[DFT-PBE] NiFe [R3̄m]: near-Fermi-level density of states (DOS, window half-width ≈ 0.4 eV) = 1.017 states/eV per atom, spin polarization around the Fermi energy = -57.44 %, largest local magnetic moment (spin contribution) = 2.608 Bohr magnetons [experiment: Fe0.5Ni0.5 (alloy, Fm-3m): ordered moment = 2.54 μB (single crystal, for Fe, 300 K, disordered, neutron scattering)]
[DFT-PBEsol] NaLiBaCa₅N₂ [Amm2]: near-Fermi-level density of states (DOS, window half-width ≈ 0.4 eV) = 0.608 states/eV per atom, enthalpy of mixing ΔH_mix from the P6̄m2 end members NaLiBa₆N₂ and NaLiCa₆N₂ = 11.33 meV/atom
[DFT-r2SCAN] Ta₂NbC₃ [C2/m]: near-Fermi-level density of states (DOS, window half-width ≈ 0.4 eV) = 0.303 states/eV per atom
[LDA (VWN)] AgAl [R3̄m], point defect V(Ag)[0], 32-atom supercell: near-Fermi-level density of states (DOS, window half-width ≈ 0.4 eV) = 0.354 states/eV per atom
[rVV10] ZrMoTe₄ [P2₁/m], point defect Ta(Zr), x_Ta = 25%: near-Fermi-level density of states (DOS, window half-width ≈ 0.4 eV) = 0.449 states/eV per atom
[DFT-PBE] CoNi₃Si₈ [Pm3̄m], point defect Sn(Si), on 1 of 16 sublattice sites: near-Fermi-level density of states (DOS, window half-width ≈ 0.4 eV) = 0.237 states/eV per atom
[DFT-PBEsol] Mg₇V [Fm3̄m] (remark: not the ground state): near-Fermi-level density of states (DOS, window half-width ≈ 0.4 eV) = 0.674 states/eV per atom, spin polarization around the Fermi energy = 1.86 %, largest local magnetic moment (spin contribution) = 2.333 Bohr magnetons
[DFT-PBE] Hf₆C₅ [C2/m]: near-Fermi-level density of states (DOS, window half-width ≈ 0.4 eV) = 0.231 states/eV per atom
[DFT-r2SCAN] Li2AuGe [F-43m], neutral Li vacancy (next to 4 Au and 4 Li), 32-atom cell: near-Fermi-level density of states (DOS, window half-width ≈ 0.4 eV) = 0.261 states/eV per atom
[DFT-PBE] Ni₃Cu₃Sn₂ [Pmm2]: near-Fermi-level density of states (DOS, window half-width ≈ 0.4 eV) = 0.528 states/eV per atom
[DFT-r2SCAN] cubic Laves phase NbCr₂, point defect W(Nb), on 1 of 8 sublattice sites (remark: doubtful): near-Fermi-level density of states (DOS, window half-width ≈ 0.4 eV) = 0.992 states/eV per atom
[revPBE] MoTaTe₄ [P6̄m2]: near-Fermi-level density of states (DOS, window half-width ≈ 0.4 eV) = 0.436 states/eV per atom
[DFT (LDA)] TiMoS2Se2 [P3m1], neutral Mo interstitial, 24-atom cell: near-Fermi-level density of states (DOS, window half-width ≈ 0.4 eV) = 0.520 states/eV per atom
[DFT-PBEsol] Pd₃PtAs₈ [R3̄]: near-Fermi-level density of states (DOS, window half-width ≈ 0.4 eV) = 0.189 states/eV per atom, enthalpy of mixing ΔH_mix from the Pa3̄ end members PtAs₂ and PdAs₂ = 0.769 meV/atom
[WC] TiTaSi₂ [R3̄m]: near-Fermi-level density of states (DOS, window half-width ≈ 0.4 eV) = 0.563 states/eV per atom
[DFT-r2SCAN] Ga₂AsBi [R3m], point defect Te(As), on 1 of 13 sublattice sites: near-Fermi-level density of states (DOS, window half-width ≈ 0.4 eV) = 0.094 states/eV per atom
[DFT-r2SCAN] GeSi₆C₆Sn [Cm], point defect V(C)[0] (site 5 of 6), 42-atom supercell: near-Fermi-level density of states (DOS, window half-width ≈ 0.4 eV) = 0.161 states/eV per atom
[r2SCAN+D3(BJ)] NbW3S2Se6 [P3m1], neutral W vacancy (site 1 of 3), 36-atom cell: near-Fermi-level density of states (DOS, window half-width ≈ 0.4 eV) = 0.409 states/eV per atom
[DFT (LDA)] Ca3Ga8 [C2/m]: near-Fermi-level density of states (DOS, window half-width ≈ 0.4 eV) = 0.333 states/eV per atom
[DFT-PBE] Fe₃PdPt₃Ni₅ [Pmmm], point defect Cu(Ni) (site 1 of 3), x_Cu = 20%: near-Fermi-level density of states (DOS, window half-width ≈ 0.4 eV) = 0.941 states/eV per atom, spin polarization around the Fermi energy = -51.98 %, total spin moment ms of the cell = 12.9 Bohr magnetons, largest local magnetic moment (spin contribution) = 3.056 Bohr magnetons
[DFT (LDA)] Cu₂Al₅ [P1̄], point defect Ga(Al) (next to 8 Al and 4 Cu), on 1 of 25 sublattice sites: near-Fermi-level density of states (DOS, window half-width ≈ 0.4 eV) = 0.321 states/eV per atom
[PBE+D3(BJ)] ZrTe₂ [P3̄m1], +1% biaxial strain in the (0001) plane: near-Fermi-level density of states (DOS, window half-width ≈ 0.4 eV) = 0.333 states/eV per atom
[PW91] Ni [R3̄m], point defect Hᵢ[0], biaxially strained by +1.6% in the (111) plane, cell of 27 atoms: near-Fermi-level density of states (DOS, window half-width ≈ 0.4 eV) = 1.547 states/eV per atom, spin polarization around the Fermi energy = -64.55 %, total spin moment ms of the cell = 16.37 Bohr magnetons, largest local magnetic moment (spin contribution) = 0.651 Bohr magnetons
[DFT-PBE] Ge₈SnSi [Cm]: near-Fermi-level density of states (DOS, window half-width ≈ 0.4 eV) = 0.055 states/eV per atom, enthalpy of mixing ΔH_mix from the Imm2 end members Ge₄Si and Ge₄Sn = 5.567 meV/atom
[revTPSS] EuB₆ [Pm3̄m], point defect V(Eu)[0], 28-atom supercell: near-Fermi-level density of states (DOS, window half-width ≈ 0.4 eV) = 0.678 states/eV per atom, spin polarization around the Fermi energy = 86.67 %, total spin moment ms of the cell = 19.54 Bohr magnetons, largest local magnetic moment (spin contribution) = 6.254 Bohr magnetons
[DFT-PBE] Hf₃Zr₂C₅ [C2/m]: near-Fermi-level density of states (DOS, window half-width ≈ 0.4 eV) = 0.154 states/eV per atom
[SCAN] PbTa3C2Ge2 [Cmm2] (remark: doubtful: the average over energy may be far from the value at the Fermi level itself, and can even change the other way): near-Fermi-level density of states (DOS, window half-width ≈ 0.4 eV) = 0.519 states/eV per atom
[rSCAN] CrB₄ [Immm]: near-Fermi-level density of states (DOS, window half-width ≈ 0.4 eV) = 0.121 states/eV per atom
[DFT-r2SCAN] LaC₂ [Fmmm]: near-Fermi-level density of states (DOS, window half-width ≈ 0.4 eV) = 0.332 states/eV per atom
[DFT-PBEsol] Co [Fm3̄m]: near-Fermi-level density of states (DOS, window half-width ≈ 0.4 eV) = 1.144 states/eV per atom, spin polarization around the Fermi energy = -61.17 %, largest local magnetic moment (spin contribution) = 1.618 Bohr magnetons [experiment: Co (cubic close-packed (fcc), nanocrystalline, Fm-3m): ordered moment = 1.8 μB (film, 21.6 nm, for Co, 300 K, SQUID magnetometry)]
[PBE+D3(BJ)] Ta₂MoWSe₈ [Imm2]: near-Fermi-level density of states (DOS, window half-width ≈ 0.4 eV) = 0.367 states/eV per atom
[DFT-PBEsol] Pt3Cd [Pm-3m], neutral Cd vacancy, 32-atom cell: near-Fermi-level density of states (DOS, window half-width ≈ 0.4 eV) = 0.820 states/eV per atom